First-principles data

Within HSE06 hybrid DFT, hexagonal Au2C [P6_3/mmc] is found to have a density of states within about 0.2 eV of the Fermi level of 0.372 states/eV per atom.
Within HSE06 hybrid DFT, tetragonal Li2Mg2SbAs [P4mm] is found to have a volume of 22.1 Å³ per atom.
Within CHGNet 0.3.0 (machine-learned potential), cubic MgTaRu2 [Fm-3m] is found to have a lowest optical phonon at the zone centre (negative if imaginary) of 64.11 cm⁻¹.
Within DFT (PBEsol), YScAl2N4 [R3m] (-0.8% biaxial strain in the (10-10) plane) is found to have an energy relative to the unstrained cell of 1.991 meV/atom and a mean in-plane stress, positive in tension of -3.667 GPa.
orthorhombic Ta3Ir4Cu [Pmmm] was studied in r2SCAN meta-GGA, where its density of states within about 0.2 eV of the Fermi level equals 0.746 states/eV per atom.
h-BN (+1.2% shear strain between [11-20] and [0001]) was studied in GFN1-xTB (tight binding), where its energy relative to the unstrained cell equals 0.003 meV/atom and its shear stress equals 0.004 GPa.
Within DFT (PBEsol), monoclinic RbSnH [P2_1/m] is found to have a volume of 29.1 Å³ per atom.
TaAg2In [P4mm] was studied in r2SCAN meta-GGA, where its density of states within about 0.2 eV of the Fermi level equals 0.378 states/eV per atom, its mean Fermi velocity equals 5.612 10⁵ m/s, its Drude plasma energy (mean over directions) equals 4.619 eV, its Drude plasma energy (in the basal plane) equals 4.966 eV, its Drude plasma energy (along c) equals 3.829 eV and its resistivity times mean free path, ρλ (mean over directions) equals 14.87 10⁻¹⁶ Ω m².
Within r2SCAN meta-GGA, tetragonal HfRuVSi2 [I-4m2] (remark: doubtful; without LO-TO splitting) is found to have a highest zone-center phonon of 516 cm⁻¹.
orthorhombic ordered Ge0.5Si0.5O2 [Cmmm] (+3% shear strain between [001] and [100]) was studied in DFT (PBEsol), where its energy relative to the unstrained cell equals 5.130 meV/atom and its shear stress equals 6.347 GPa.
Within r²SCANh, c-BP is found to have a calculated smallest direct gap of 4.248 eV. In the lab, BP (F-43m) shows a smallest direct gap of 4.25 eV (film, photo- and electroreflectance).
rhombohedral Li2ReBr6 [R-3] was studied in rVV10 (remark: not the ground state; doubtful), where its hole mass (harmonic mean over directions) equals 2.098 m_e.